First-principles data

Q: What does GGA-PBE give for a 2D sheet of Ga2SeS (+2% in-plane biaxial strain)?
A: The calculated Eg is 1.62 eV.

Q: What does HSE06@PBE give for cubic Cd3ZnS4 (P-43m) (+1% (001) biaxial strain, out-of-plane dimension fixed)?
A: The calculated Eg is 2.24 eV.

Q: What does PBE+D3 give for monoclinic GeSiO4 (C2) (ε_[001] = -3%, uniaxial)?
A: The calculated Eg is 4.12 eV.

Q: What does HSE06@PBE give for rhombohedral PbCdTe2 (R3m)?
A: The calculated Eg is 1.16 eV.

Q: What does rSCAN give for BaSrTi2O6 (Pmm2)?
A: The calculated Eg is 2.53 eV.
As measured, Ba0.5Sr0.5TiO3 (alloy, Pm-3m) has an optical gap of 3.05 eV (film, spin-coated at 5500 rpm on Si, annealed at 850 C, Tauc plot from reflectance).

Task: estimate the GGA-PBEsol result for ZrTiO4 (Cmmm) (-2.4% biaxial strain in the (100) plane).
Answer: calculated Eg 2.16 eV
As measured, unstrained ZrTiO4 (alloy, Pbcn) has a band gap of 3.65 eV (diffuse reflectance at room temperature).

Q: What does LDA (VWN) give for orthorhombic SnGeO4 (Cmmm)?
A: The calculated Eg is 0.93 eV.

Task: estimate the GW (G₀W₀@PBE) result for calcite-type InBO3.
Answer: calculated Eg 4.89 eV
In the lab, InBO3 (R-3c) shows a band gap of 5.4 eV (powder).

Task: estimate the HSE06@PBE result for CsLiClBr (R3m) (at 0.5 GPa).
Answer: calculated Eg 5.35 eV

Task: estimate the GGA-PBEsol result for monoclinic GaAl2As3 (Cm) (Cm site ordering, fraction of unlike pairs = 39%).
Answer: calculated Eg 1.33 eV

Task: estimate the revPBE result for moncheite (PtTe2).
Answer: calculated Eg 0.00 eV
Experimentally, PtTe2 (layered 1T, P-3m1) has a band gap of 0.5 eV (monolayer, scanning tunneling spectroscopy).

Q: What does HSE06 hybrid DFT give for trigonal Ge2Si9C (P3m1)?
A: The calculated Eg is 0.00 eV.

Q: What does HSE06@PBE give for Ga5AlP5As (Cm) (-1% biaxial strain in the (001) plane)?
A: The calculated Eg is 1.19 eV.

Q: What does WC give for WCr2Si6 (C222) (+2% biaxial strain in the (001) plane) (remark: doubtful: the gap is so narrow that the bands may be crossed or inverted)?
A: The calculated Eg is 0.13 eV.

Task: estimate the AM05 result for Hg3S2Se (P-3m1) (on the lattice of Pb3S2Se).
Answer: calculated Eg 0.00 eV

Task: estimate the GLLB-SC result for rhombohedral Ge3Si (R3m) (-0.75% (0001) biaxial strain).
Answer: calculated Eg 0.58 eV

Task: estimate the HSE06 hybrid DFT result for monoclinic InGaScAlO6 (Cm).
Answer: calculated Eg 4.25 eV

Q: What does r2SCAN meta-GGA give for Sc3Y2Al3N8 (Cm)?
A: The calculated Eg is 1.28 eV.

Q: What does GGA-PBE give for cubic Cs3AlF6 (Fm-3m)?
A: The calculated Eg is 6.26 eV.

Q: What does HSE06 hybrid DFT give for a sheet of WMoSe4?
A: The calculated Eg is 2.09 eV.

Task: estimate the r2SCAN+rVV10 result for monoclinic Al2TaSbO8 (P2).
Answer: calculated Eg 3.95 eV

Task: estimate the PBE0@PBE result for orthorhombic Cs3Rb3O2Br2 (Fmmm) (+3% (001) biaxial strain).
Answer: calculated Eg 2.24 eV

Q: What does GGA-PBEsol give for a 2D sheet of W2SSe3 (in-plane uniaxial ε = +2%, ⊥ shortest lattice translation)?
A: The calculated Eg is 1.50 eV.

Q: What does GGA-PBEsol give for InAl2As3 (P3m1) (on the lattice of GaAl2As3)?
A: The calculated Eg is 0.88 eV.